First-principles data

| Crystal | Space group | System | expt. | Method | Average volume per atom [Å^3/atom] |
|---|---|---|---|---|---|
| Nb4Zn2C | Fd-3m | - | - | DFT-r2SCAN | 15 |
| Mo₂O₅ (molybdenum pentoxide) | Pmmn, orthorhombic | - | - | r2SCAN+U | 14 |
| IrTe₂ (iridium ditelluride) | C2/m, monoclinic | - | IrTe2 (C2): volume = 23.77 Å³/atom (100 K, diffraction) | DFT-r2SCAN | 24 |
| α-lead dioxide | Pbcn, orthorhombic | - | volume = 13.49 Å³/atom (diffraction) | r2SCANh | 13 |
| NbRhSi | Pnma, orthorhombic | - | volume = 14.48 Å³/atom (diffraction) | r2SCAN+rVV10 | 15 |
| C₁₆N₁₆PTi₃₂ | Cm, monoclinic | without spin polarization | - | DFT-r2SCAN | 10 |
| Bi₂Sn₂Te₅ | P3̄m1, trigonal | - | - | rev-vdW-DF2 | 34 |
| Cl₆NbO₄Pr₃ | P6₃/m, hexagonal | - | - | r2SCAN+rVV10 | 20 |
| GdThTe6 | Amm2 | - | - | DFT-r2SCAN | 32 |
| NiScY₂ | Pnma, orthorhombic | - | - | DFT-r2SCAN | 24 |
| BiCuTe | C2/m | - | - | r2SCAN+rVV10 | 29 |
| Li₂O₉Zr₄ | P3̄c1, trigonal | - | - | DFT-HSE06 | 12 |
| RuW17Se36 | Amm2 | - | - | HSE06+D3 | 19 |
| Hg₂₄MoSe₃₂Zn₇ | C2, monoclinic | - | - | r2SCAN+rVV10 | 27 |
| Ca₃Mo₂O₇ | Cmc2₁, orthorhombic | - | - | r2SCAN+U | 13 |
| orthorhombic bismuth trifluoride | - | without spin polarization | BiF3 (Fm-3m): volume = 12.10 Å³/atom (295 K, diffraction) | DFT-r2SCAN | 14 |
| AlSb (aluminum antimonide) | F4̄3m, cubic | - | volume = 28.86 Å³/atom (diffraction) | HSEsol | 29 |
| Hf₆N₅ | C2/m, monoclinic | - | - | DFT-r2SCAN | 13 |
| Ca₇CuO₄₈Pd₈Te₈ | P1̄, triclinic | - | - | r2SCANh | 13 |
| zinc blende ZnSe | F4̄3m, cubic | - | volume = 22.76 Å³/atom (diffraction) | r2SCAN+rVV10 | 22 |
| As2TeSe2 | P21/c | - | - | r2SCAN+rVV10 | 28 |
| Al₂O₁₁Te₄ | P2₁/c, monoclinic | - | - | r2SCANh | 14 |
| Ag2(NO3)I | P212121 | - | volume = 17.69 Å³/atom (diffraction) | DFT-r2SCAN | 17 |
| AuErPb | F4̄3m, cubic | - | volume = 25.00 Å³/atom (diffraction) | DFT-r2SCAN | 25 |